{"formula": "BeZn2S2Se", "sg": "P3m1, no. 156", "xc": "DFT-PBEsol", "calculated Eg (direct) [eV]": 1.935}
{"formula": "TaTiGe2Si2", "sg": "F222, no. 22", "xc": "DFT-PBEsol", "λ": 0.240, "mean free path of electrons at 300 K [nm]": 15.68}
{"formula": "tantalum nitride TaN", "sg": "P-62m, no. 189", "xc": "MS2", "density of states N(E) averaged over approximately EF ± 0.2 eV [states/eV per atom]": 0.091}
{"formula": "half-Heusler YNiSb", "case": "-1.5% uniaxial strain parallel to [001]", "xc": "PET-OMat-S (machine-learned potential)", "direction-averaged lattice contribution to the thermal conductivity at 300 K [W m-1 K-1]": 8.475, "lattice thermal conductivity perpendicular to the c axis at 300 K [W m-1 K-1]": 8.110, "lattice thermal conductivity κL along c at 300 K [W m-1 K-1]": 9.207, "lattice thermal conductivity (κxx + κyy + κzz)/3 at 300 K with one isotope per element [W m-1 K-1]": 8.706, "experiment": "unstrained YNiSb (F-43m): thermal conductivity 2.3 W/(m K) (300 K, lattice part)"}
{"formula": "Mg2Si", "sg": "Fm-3m", "case": "-1.6% biaxial strain in the (001) plane", "xc": "DFT (LDA)", "calculated Eg (direct) [eV]": 2.021, "experiment": "unstrained Mg2Si (antifluorite, Fm-3m): smallest direct gap 2.27 eV (E0 transition at k = 0, tentative assignment, electroreflectance)"}
{"formula": "hafnium titanium niobium nitride Hf2TiNbN4", "sg": "I-4m2, no. 119", "xc": "DFT-PBEsol", "remark": "without LO-TO splitting", "highest optical phonon frequency at Γ [cm^-1]": 574}
{"formula": "cubic ZnSe", "case": "at 1.5 GPa", "xc": "DFT-PBEsol", "direction-averaged lattice contribution to the thermal conductivity at 300 K [W m-1 K-1]": 21.39, "lattice thermal conductivity (κxx + κyy + κzz)/3 at 300 K with one isotope per element [W m-1 K-1]": 22.57, "experiment": "ZnSe (F-43m) at ambient pressure: thermal conductivity 18 W/(m K) (polycrystal, CVD)"}
{"formula": "cubic GaSb", "case": "+2.25% uniaxial strain parallel to [111]", "xc": "DFT (r2SCAN)", "strain-induced change in total energy [meV per atom]": 4.267, "longitudinal stress in uniaxial tension (+) or compression (−) [GPa]": 2.226}
{"formula": "zinc blende CdS", "sg": "F-43m, no. 216", "xc": "HSE06@PBE", "calculated Eg (direct) [eV]": 2.024, "experiment": "band gap 2.4 eV (zincblende, 300 K, direct)"}
{"formula": "ordered Al0.5Ga0.5Sb", "sg": "P-4m2, no. 115", "xc": "PET-OMAD-S (machine-learned potential)", "GH [GPa]": 27.86, "E_Hill [GPa]": 70.00, "maximum zone-centre phonon frequency ω_max of the modelled cell [cm^-1]": 322.2, "ΔE_mix vs. F-43m GaSb and F-43m AlSb [meV per atom]": 3.818, "Hill-averaged Poisson ratio": 0.256, "isotropic aggregate VP [km s⁻¹]": 4.165}
{"formula": "wurtzite BAs", "xc": "DFT-PBEsol", "second-order elastic constant C13 [GPa]": 28.55, "second-order elastic constant C33 [GPa]": 375.2, "second-order elastic constant C44 [GPa]": 107.0, "Hill-averaged Poisson ratio": 0.149, "HV (empirical estimate) [GPa]": 19.58, "isotropic aggregate VP [km s⁻¹]": 7.759, "experiment": "BAs (F-43m): microindentation hardness 19 GPa; BAs (cubic, F-43m): Poisson's ratio 0.22"}
{"formula": "zinc-blende AlP", "sg": "F-43m", "case": "+2% uniaxial strain along [111], other dimensions held", "xc": "DFT (r2SCAN)", "strain-induced change in total energy [meV per atom]": 4.501, "longitudinal stress in uniaxial tension (+) or compression (−) [GPa]": 3.510}
{"formula": "L12 TiPd3", "sg": "Pm-3m, no. 221", "xc": "DFT (LDA)", "remark": "without LO-TO splitting", "highest optical phonon frequency at Γ [cm^-1]": 226}
{"formula": "Ti", "sg": "P6/mmm", "case": "at 6 GPa", "xc": "PET-OMAD-S (machine-learned potential)", "GH [GPa]": 57.76, "E_Hill [GPa]": 151.2, "second-order elastic constant C11 [GPa]": 227.1, "second-order elastic constant C12 [GPa]": 99.45, "second-order elastic constant C13 [GPa]": 72.97, "second-order elastic constant C33 [GPa]": 238.9, "experiment": "Ti (P6/mmm) at ambient pressure: shear modulus 60 GPa (polycrystal, resonant ultrasound), Young's modulus 152 GPa (polycrystal, resonant ultrasound), C11 178.9 GPa (300 K, measured polycrystal stiffness), C12 90.2 GPa (300 K, measured polycrystal stiffness), C13 60.8 GPa (300 K, measured polycrystal stiffness), C33 228.4 GPa (300 K, measured polycrystal stiffness)"}
{"formula": "ordered Cs0.25Na0.75F", "sg": "Pm-3m, no. 221", "xc": "DFT-PBE", "electron effective mass m* [m_e]": 0.54}
{"formula": "cubic SrF2", "xc": "PET-OMat-S (machine-learned potential)", "volume per atom [Å³ per atom]": 17, "experiment": "volume 15.54 Å³/atom (diffraction)"}
{"formula": "CsCl-type MgPd", "sg": "Pm-3m", "xc": "DFT-PBEsol", "volume per atom [Å³ per atom]": 16, "experiment": "volume 15.19 Å³/atom (diffraction)"}
{"formula": "intermetallic RhAl3", "sg": "Pm-3m, no. 221", "xc": "DFT (LDA)", "lowest zone-centre optic mode frequency (negative when imaginary) [cm^-1]": 137.7}
{"formula": "ordered Ge0.5Si0.5C", "sg": "P-4m2, no. 115", "xc": "DFT-PBEsol", "length of lattice vector a [Å]": 3.155, "lattice parameter c [Å]": 4.452, "ρ_calc [g cm⁻³]": 4.673, "average nearest-neighbor distance ⟨dNN⟩ [Å]": 1.914, "shortest C–neighbor distance in the first coordination shell [Å]": 1.897, "maximum first-shell bond length around carbon [Å]": 1.966}
{"formula": "CsCl-type PdCa", "xc": "DFT-PBEsol", "remark": "doubtful", "avg. Fermi velocity vF [10⁵ m/s]": 4.522}
{"formula": "Hf2TiC3", "sg": "Immm", "xc": "PET-OMAD-S (machine-learned potential)", "GH [GPa]": 160.1, "E_Hill [GPa]": 389.9, "Hill-averaged Poisson ratio": 0.218, "isotropic aggregate VP [km s⁻¹]": 6.473, "transverse wave speed cT in a polycrystalline solid [km s⁻¹]": 3.887, "Debye temperature (elastic) [K]": 566.8}
{"formula": "ordered K0.25Li0.75I", "sg": "Pm-3m, no. 221", "xc": "DFT-PBEsol", "remark": "doubtful: the cell and its end members may not have kept one structure", "ΔE_mix vs. Fm-3m KI and Fm-3m LiI [meV per atom]": 100.3}
{"formula": "titanium niobium carbide TiNbC", "sg": "R3m, no. 160", "xc": "DFT (r2SCAN)", "calculated Eg [eV]": 0.0}
{"formula": "barium nitride Ba2N", "sg": "R-3m, no. 166", "xc": "optB88-vdW", "volume per atom [Å³ per atom]": 33, "experiment": "volume 35.03 Å³/atom (293 K, diffraction)"}
{"formula": "LaAuSn", "sg": "P63mc", "xc": "DFT-PBEsol", "volume per atom [Å³ per atom]": 25}
{"formula": "NaCl-type MgSe", "xc": "DFT-PBEsol", "GH [GPa]": 44.38, "E_Hill [GPa]": 108.5, "second-order elastic constant C11 [GPa]": 127.2, "second-order elastic constant C12 [GPa]": 33.95, "second-order elastic constant C44 [GPa]": 42.92}
{"formula": "GaBP2", "sg": "P-4m2, no. 115", "xc": "DFT-PBEsol", "GH [GPa]": 81.05, "E_Hill [GPa]": 197.8, "second-order elastic constant C11 [GPa]": 234.8, "second-order elastic constant C12 [GPa]": 37.88, "second-order elastic constant C13 [GPa]": 73.11}
{"formula": "beryllium molybdenum oxide BeMoO4", "sg": "F-43m, no. 216", "xc": "DFT (LDA)", "remark": "doubtful", "hole effective mass (harmonic mean over directions) [m_e]": 2.459}
{"formula": "intermetallic CuAuSn", "sg": "I4/mmm, no. 139", "xc": "DFT-PBEsol", "B0 [GPa]": 109}
{"formula": "calcium hydride CaH2", "sg": "Fm-3m, no. 225", "xc": "PET-OMAD-S (machine-learned potential)", "GH [GPa]": 32.99, "E_Hill [GPa]": 79.92, "second-order elastic constant C11 [GPa]": 92.08, "second-order elastic constant C12 [GPa]": 23.12, "second-order elastic constant C44 [GPa]": 32.04, "Hill-averaged Poisson ratio": 0.211}
{"formula": "ZrZn", "sg": "Pm-3m", "xc": "rSCAN", "density of states N(E) averaged over approximately EF ± 0.2 eV [states/eV per atom]": 0.224}
{"formula": "TaNi2", "sg": "I4/mmm", "case": "+1% uniaxial strain along [110]", "xc": "DFT (r2SCAN)", "density of states N(E) averaged over approximately EF ± 0.2 eV [states/eV per atom]": 0.392, "avg. Fermi velocity vF [10⁵ m/s]": 4.517, "Drude plasma energy ħω_p averaged over directions [eV]": 4.292, "directionally averaged resistivity–mean free path product [10⁻¹⁶ Ω m²]": 13.38}